DFT results

Compound, Space group, System, Method, Remark, Result, experiment
Ga2AsSb, P3m1, "(11-20) surface, 6.3 Å film", hybrid DFT (HSE06), -, theoretical VBM–CBM gap 1.1 eV, "bulk GaAs0.5Sb0.5 (alloy, F-43m): band gap 0.81 eV"
monoclinic SnPtS2Se2, "Pm, #6", -, PBE+D3(BJ), -, volume per atom 21 Å³/atom, -
α-TiPt(0 0 1), -, 9.6 Å slab, DFT (PBE), -, mean density of states in a window of roughly ±0.2 eV centred on E_F 1.095 states/eV per atom, -
W2Mo3Si3, C2/c, "Al substituting for Si (next to 4 Mo, 2 Si and 4 W), 1 in 12", DFT (r2SCAN), -, "a 10.83 Å; b-axis length 9.662 Å; c-axis lattice parameter 4.908 Å; ⟨d_NN⟩ (dopant site, 10-fold coordination) 2.589 Å; atomic volume change ΔΩ/Ω_0 0.562 %", -
tetragonal lead tungstate, -, "phosphorus on the oxygen site, substituted fraction x = 1/16", PBE0, doubtful, theoretical largest spacing between adjacent energy levels near the Fermi level 1.839 eV, undoped PbWO4 (I41/a): optical gap 4.2 eV (room-temperature reflectance maximum)
HfSn3Se8, P-3m1, -, PBE+D3(BJ), -, a 7.630 Å; c-axis lattice parameter 6.027 Å; mass density 6.374 g/cm^3; mean NN distance 2.700 Å; mean spacing of neighbouring layers 6.027 Å, -
monoclinic CoNiSi4(0 0 1), "C2/m, #12", 12.8 Å slab, DFT (LDA), -, vacuum work function 5.2 eV, -
hexagonal RbPb2AsBr2(11-20), "P-6m2, #187", 4.3 Å slab, DFT (r2SCAN), -, VBM depth below vacuum 4.5 eV, -
rhombohedral ordered ScGa0.5Al0.5S3, "R3, #146", "neutral antisite gallium on the scandium sublattice (site 1 of 2), 30-atom simulation cell, with respect to the elemental phases", DFT (PBEsol), -, formation energy E_f 3.4 eV, -
monoclinic GeSi2O6, "C2, #5", "neutral vacancy on the silicon sublattice, supercell size: 36 atoms", DFT (LDA), -, total spin moment per cell 4 Bohr magnetons; highest spin magnetic moment among all atomic sites 0.995 Bohr magnetons, -
TiTaO4, I-4m2, "(100) surface, 7.9 Å film", DFT (PBE), -, mean density of states in a window of roughly ±0.2 eV centred on E_F 0.423 states/eV per atom; spin polarization near E_F 39.97 %; highest spin magnetic moment among all atomic sites 0.512 Bohr magnetons, -
tetragonal ScCu2PS2, "I4/mmm, #139", -, DFT (PBEsol), -, formation energy per atom -0.5 eV/atom, -
cubic AlFe2Si, "Fm-3m, #225", -, DFT (LDA), doubtful: it includes the strain energy of another functional's geometry, formation energy per atom -0.6 eV/atom, -
triclinic Ti2CN, "P-1, #2", "neutral vacancy on the titanium sublattice (next to 3 C and 3 N), 32-atom simulation cell, with respect to the elemental phases", DFT (PBEsol), -, formation energy E_f 6.0 eV, -
orthorhombic CoPt2Ni(1 1 0), "Pmmm, #47", 8.7 Å slab, DFT (PBE), -, mean density of states in a window of roughly ±0.2 eV centred on E_F 1.238 states/eV per atom; spin polarization near E_F -63.53 %; highest spin magnetic moment among all atomic sites 2.087 Bohr magnetons, -
cubic Sc6In2CN, "Fm-3m, #225", -, PET-OMAD-S (machine-learned potential), -, volume per atom 18 Å³/atom, -